DFT results

When AlB3As4 (space group P-43m) is calculated with GFN1-xTB (tight binding), the atomic volume is 15 Å3/atom.
We ran PBEsol on Ag2O3 (disilver trioxide) (space group Fdd2) (under uniaxial strain of -0.5% in the [001] direction) and found that its atomic volume is 12 Å3/atom. When unstrained Ag2O3 (Fdd2) is measured, the volume is 12.36 Å³/atom (diffraction).
We ran MACE-MPA-0 (machine-learned potential) on CoPdSi2 (space group P2_1) (-0.5% equibiaxial strain in (001)) and found that its atomic volume is 12 Å3/atom.
When K3CdFe2F9 (space group P4/mmm) is calculated with PBE+U, the atomic volume is 16 Å3/atom.
When LiF2H (space group R-3m) (-2% equibiaxial strain in (0001)) is calculated with revPBE+D3(BJ), the atomic volume is 9 Å3/atom.
When La2TiGaO6 (space group P4/mmm) is calculated with CHGNet 0.3.0 (machine-learned potential), the atomic volume is 12 Å3/atom.
We ran PET-OMat-S (machine-learned potential) on ZrTi5N6 (space group C2/m) (-3% equibiaxial strain in (001)) and found that its atomic volume is 10 Å3/atom.
We ran PBE on La3AlP (space group Pm-3m) and found that its atomic volume is 35 Å3/atom.
When HfW3C2 (space group P63/mmc) (-2% biaxial strain in the (0001) plane) is calculated with PET-OMAD-S (machine-learned potential), the atomic volume is 13 Å3/atom.
We ran CHGNet 0.3.0 (machine-learned potential) on La2TaAsO8 (space group Cm) (-2% biaxial strain in the (001) plane) and found that its atomic volume is 13 Å3/atom.
When NaAs (space group P4/mmm) is calculated with LAK, the atomic volume is 20 Å3/atom.
When Hf3NbN4 (space group Cmmm) is calculated with PBEsol, the atomic volume is 11 Å3/atom.
We ran PBEsol on InBi2FeO6 (space group R3) and found that its atomic volume is 13 Å3/atom.
When HgCd2STe2 (space group P3m1) is calculated with PBEsol, the atomic volume is 31 Å3/atom.
When hexagonal trisodium bismuthide (space group P6_3/mmc) is calculated with r2SCAN, the atomic volume is 29 Å3/atom.
We ran PBEsol on SnHfS3 (space group Pnma) (under uniaxial strain of -3% in the [010] direction) and found that its atomic volume is 23 Å3/atom. When unstrained SnHfS3 (Pnma) is measured, the volume is 23.42 Å³/atom (diffraction).
When AlGaO3 (space group R-3) is calculated with PET-OMat-S (machine-learned potential), the atomic volume is 9 Å3/atom.
We ran PBEsol on ferroelectric LN (space group R3c) (under uniaxial strain of -1% in the [1-100] direction) and found that its atomic volume is 10 Å3/atom. In the lab, unstrained LiNbO3 (R3c) shows a volume of 10.63 Å³/atom (293 K, diffraction).
When MnFeNi2 (space group Imm2) (+1% equibiaxial strain in (100)) is calculated with PBEsol, the atomic volume is 11 Å3/atom.
We ran SevenNet-l3i5 (machine-learned potential) on IrMoO5 (space group Amm2) (-1.5% equibiaxial strain in (001)) and found that its atomic volume is 13 Å3/atom.
When Al8C3Si3 (space group Cm) (+2% equibiaxial strain in (001)) is calculated with PBEsol, the atomic volume is 15 Å3/atom.
We ran LAK on hexagonal cadmium(II) sulfide and found that its atomic volume is 27 Å3/atom. Measurements on it find a volume of 25.12 Å³/atom (diffraction).
When HfZr3S8 (space group P-4m2) is calculated with SevenNet-0 (machine-learned potential), the atomic volume is 21 Å3/atom.
We ran r2SCAN on tetragonal perovskite barium titanium oxide (-2.4% equibiaxial strain in (110)) and found that its atomic volume is 13 Å3/atom. Measurements on unstrained BaTiO3 (P4mm) find a volume of 12.86 Å³/atom (diffraction).
When TiCoCu2 (space group Pmmm) (+0.75% uniaxial strain along [100]) is calculated with MACE-MPA-0 (machine-learned potential), the atomic volume is 13 Å3/atom.
We ran PET-OMAD-S (machine-learned potential) on ZrTi3Si4 (space group Pm) (+1% biaxial strain in the (100) plane) and found that its atomic volume is 15 Å3/atom.
We ran EAM (force field) on Co2Ni3Cu2 (space group Cm) (under uniaxial strain of +1.6% in the [001] direction) and found that its atomic volume is 11 Å3/atom.
When W2Mo2S3Se5 (space group P3m1) (at 4 GPa) is calculated with GFN1-xTB (tight binding), the atomic volume is 17 Å3/atom.
We ran r2SCAN on NbP2 (niobium diphosphide) (space group I4/mmm) and found that its atomic volume is 14 Å3/atom.
When CdZnO2 (space group P3m1) is calculated with MACE-MPA-0 (machine-learned potential), the atomic volume is 15 Å3/atom.
We ran SevenNet-l3i5 (machine-learned potential) on SnGe3Si2N8 (space group Pm) (+3.6% equibiaxial strain in (001)) and found that its atomic volume is 13 Å3/atom.
We ran PBE on NaYbS2 (space group R-3m) and found that its atomic volume is 22 Å3/atom. Experiment gives NaYbS2 (R-3m) a volume of 22.07 Å³/atom (diffraction).